DFT results

With DFT-r2SCAN, we obtain for D03-ordered CrFe3 a saturation magnetic polarisation Js of 1.39 T and a spin polarization at the Fermi level of 28 %.

Calculations on C7H9NO2 in P-1 with r²SCAN+rVV10 yield a m*_DOS (electrons) of 9.1 m_e, an effective density of states in the conduction band at 300 K of 6.9e+20 cm^-3, an energy offset of the second conduction band from the first of 0.22 eV, an effective mass (holes) of 5.5 m_e, a hole DOS mass mdh of 7.5 m_e and an effective density of states in the valence band at 300 K of 5.1e+20 cm^-3.

Calculations on orthorhombic La1 Rh2 Y1 in Amm2 with DFT-r2SCAN yield an intraband plasma frequency of 2.54 eV, an RMS Fermi velocity of 4.68 ×10⁵ m/s, a resistivity–mean free path product (ρλ) of 37.8 ×10⁻¹⁶ Ω m², a lowest free-carrier plasma energy of 2.05 eV, a largest principal value of ωp of 3.17 eV and a resistivity–mean free path product along the best axis of 27.0 ×10⁻¹⁶ Ω m².

With DFT-r2SCAN, we obtain for Ti2Co5ZnB2 in P4/mbm a B 2p electron count per atom (filled states) of 2.8 and an occupied B 2p band centre relative to EF of -4.66 eV.

With DFT-r2SCAN, we obtain for Sr4Pt3Ga in Pmm2 a g(EF) of 0.36 per eV per atom.

Calculations on triclinic Mn2 Nb1 O24 P6 V3 in P1 with r²SCAN+U shifted to the HSE06 gap yield a long-wavelength limit of the optical refractive index n∞ of 1.79, an ε∞ of 3.20, an index of refraction n for 589 nm light of 1.84, a long-wavelength Δn of 0.071, a refractive-index anisotropy at 589 nm of 0.094 and an optical absorption edge at 1 μm⁻¹ (direct transitions only) of 2.78 eV.

With DFT-r2SCAN, we obtain for tetragonal Au5 La1 Y4 in P4/mmm a real part of the dielectric function at 633 nm of -4.4 and an Im(ε) at 633 nm of 9.0.

Calculations on monoclinic Co1 O8 W2 Y1 in P2 with r²SCAN+U yield an energy separation to the next valence band of the same spin of 0.05 eV.

With r²SCAN+rVV10, we obtain for C16H9ClF3N3O2 in Pc a C 2p electron count per atom (filled states) of 2.6, an occupied C 2p band centre relative to the VBM of -4.92 eV, a H 1s electron count per atom (filled states) of 0.7, an occupied H 1s band centre relative to the VBM of -5.81 eV, an O 2p electron count per atom (filled states) of 4.2 and an occupied O 2p band centre relative to the VBM of -4.24 eV.

With r²SCAN+rVV10, we obtain for C12H16Cl2CuN8 in C2/c a Vzz(Cu) of -8.00 ×10²¹ V/m², a Cu quadrupolar asymmetry parameter ηQ of 0.05, a magnitude of the Cu quadrupole coupling constant of 42.6 MHz, a frequency of the uppermost Cu NQR line of 21.3 MHz, a Vzz(Cl) of -1.80 ×10²¹ V/m² and a Cl quadrupolar asymmetry parameter ηQ of 0.33.

Calculations on La2ScSi2 in Immm with DFT-r2SCAN yield a La 5d electron count per atom (filled states) of 2.2, an occupied La 5d band centre relative to EF of -1.76 eV, a La 4f electron count per atom (filled states) of 0.1, an occupied La 4f band centre relative to EF of -1.41 eV, a Sc 3d electron count per atom (filled states) of 1.7 and an occupied Sc 3d band centre relative to EF of -1.47 eV.

Calculations on MgZr3Zn2 in P4/mmm with DFT-r2SCAN yield an interband contribution to ε2 at 0.5 eV of 60, an interband contribution to ε2 at 0.75 eV of 36, an interband contribution to ε2 at 1 eV of 27, an interband contribution to ε2 at 1.25 eV of 23, an interband contribution to ε2 at 1.5 eV of 28 and an interband contribution to ε2 at 2 eV of 29.

Calculations on rhombohedral Fe3 H6 O14 P1 Pb1 S1 in R3m with DFT-HSE06 yield a largest sphere-integrated Fe moment magnitude of 4.06 Bohr magnetons.

With DFT-r2SCAN, we obtain for orthorhombic aluminium arsenate in Cmmm a shear modulus of 160 GPa, a modulus of elasticity in tension of 391 GPa, a transverse contraction ratio of 0.22, a mass density of 5.13 g/cm3, a K of 226 GPa and a universal anisotropy factor AU of 1.0. As measured, AlAsO4 (alarsite, P3121) has a density of 3.32 g/cm³. As measured, AlAsO4 (low-quartz type, P3121) has a bulk modulus of 36 GPa (single crystal, single-crystal X-ray diffraction in diamond-anvil cell).

Calculations on monoclinic As1 Cs2 Na1 S4 in C2/m with r²SCAN+rVV10 yield a Cs 5p electron count per atom (filled states) of 6.0, an occupied Cs 5p band centre relative to the VBM of -7.46 eV, an As 4s electron count per atom (filled states) of 1.4, an occupied As 4s band centre relative to the VBM of -12.67 eV, an As 4p electron count per atom (filled states) of 2.7 and a S 3p electron count per atom (filled states) of 4.9.

Calculations on YAg2Sn in Pmmn with DFT-r2SCAN yield a L* value of 78, a CIE 1976 a* coordinate of 1, a CIELAB yellow-blue coordinate b* of 3 and a CIELAB chroma C* of 3.

With DFT-r2SCAN, we obtain for Hf6NbZn5 in Immm a ΔEf of -0.19 eV/atom.

With DFT-r2SCAN, we obtain for orthorhombic Al1 Ta4 W3 in Pmmm a V/N of 16.8 Å³ per atom.

Calculations on monoclinic Ca1 F6 K2 Sr1 in P2_1/c with r²SCAN shifted to the HSE06 gap yield a long-wavelength limit of the optical refractive index n∞ of 1.41, an ε∞ of 1.98, an index of refraction n for 589 nm light of 1.41, a long-wavelength Δn of 0.003, a refractive-index anisotropy at 589 nm of 0.003 and a reciprocal dispersive power of 100.

With DFT-r2SCAN, we obtain for monoclinic Al7 Ca3 Ga4 in C2/m a real part of the dielectric function at 633 nm of -1.4 and an Im(ε) at 633 nm of 31.

With DFT-r2SCAN, we obtain for tetragonal Nb1 Ni4 P4 Zr4 in I4/m an interband contribution to ε2 at 0.5 eV of 47, an interband contribution to ε2 at 0.75 eV of 39, an interband contribution to ε2 at 1 eV of 30, an interband contribution to ε2 at 1.25 eV of 26, an interband contribution to ε2 at 1.5 eV of 23 and an interband contribution to ε2 at 2 eV of 17.

Calculations on orthorhombic Fe2 Pt3 in Fdd2 with DFT-r2SCAN yield an average atomic basin volume of iron from Bader analysis of 9.9 Å³ and an average atomic basin volume of platinum from Bader analysis of 17.5 Å³.

Calculations on SrMg5Sn3 in Cmcm with DFT-r2SCAN yield a R at λ = 450 nm of 62 %, a R at λ = 550 nm of 58 %, a R at λ = 633 nm of 57 % and a R at λ = 650 nm of 56 %.

Calculations on hexagonal Co1 Ni3 in P6_3/mmc with DFT-r2SCAN yield an average interband ε₂ between 800 and 2500 nm of 37.